DFT results

## monoclinic AgTeO₃ in C2/m
r²SCAN+D4 results
density of electronic states g(E) within roughly 0.4 eV on either side of the Fermi level: 0.415 states/eV per atom

## monoclinic Ga₄Al₃N₇ in Cm, Mn_Al defect (site 2 of 3), Mn doping level: 11.1%
hybrid DFT (HSE06) results
calculated largest eigenvalue gap in the neighborhood of the Fermi level: 1.668 eV
calculated electronic gap between occupied and empty levels: 1.668 eV
net spin magnetization integrated over the cell: 4 μ_B
largest local spin magnetic moment μ_spin: 3.429 μ_B

## ScTeI, P substituting for Te in a sheet, 1 in 12
DFT (r2SCAN) results
calculated largest eigenvalue gap in the neighborhood of the Fermi level: 1.069 eV
calculated electronic gap between occupied and empty levels: 0.000 eV

## (100) tetragonal CsAlTe₂ surface in I4/mcm, t_film = 13.4 Å
LAK results
electron affinity: 2.7 eV

## Ti2V3Ir in R-3m
hybrid DFT (HSE06) results
volume per atom: 15 Å^3/atom

## In4SeS7 in Cm
HSE06+D3(BJ) results
E_form: -0.6 eV per atom

## ReSeTe, neutral Te_Se defect (site 2 of 2) in a sheet, 36 atoms per supercell, pure elements as reference
hybrid DFT (HSE06) results
E_f: 0.5 eV

## monoclinic GaCl in C2/m, 2D sheet, layer count 1
HSE06+D3 results
calculated energy band gap: 1.5 eV

## cubic Ti₄CO₃ in Pm3̄m
RPA@r²SCAN results
remark: doubtful: the cell and its end members may not have kept one structure
mixing energy relative to TiC and TiO in the Fm3̄m structure: -70.67 meV atom⁻¹

## monoclinic NbMo₃S₃Se₅ in Cm, Bi_Se defect (site 3 of 5), site fraction 1/10
DFT-LDA results
remark: doubtful: it includes the strain energy of another functional's geometry
substitutional energy: 2.0 eV

## (100) tetragonal VCr₈ surface in I4/mmm, t_film = 8.5 Å
HSE12s results
remark: doubtful: it includes the strain energy of another functional's geometry
surface energy per unit area: 4.0 J/m2

## (001) β-Mn-type Mo₃Al₂C surface, t_film = 3.4 Å
DFT (r2SCAN) results
surface energy per unit area: 2.6 J/m2

## hexagonal LaGa₂ in P6/mmm
DFT (r2SCAN) results
volume per atom: 24 Å^3/atom
measured: volume 23.71 Å³/atom (diffraction)

## monoclinic LiCoPO₄ in C2/c, neutral P_Co defect, 42-atom supercell
r²SCAN+rVV10 results
net spin magnetization integrated over the cell: 14 μ_B
largest local spin magnetic moment μ_spin: 2.557 μ_B

## (100) tetragonal Cs₂PtHgBr₆ surface in I4/mmm, t_film = 15.6 Å
DFT (r2SCAN) results
electron affinity: 4.6 eV

## Nb4SiC2 in Cmcm, neutral Nb vacancy (4-fold site), 42-atom cell
hybrid DFT (HSE06) results
density of electronic states g(E) within roughly 0.4 eV on either side of the Fermi level: 0.309 states/eV per atom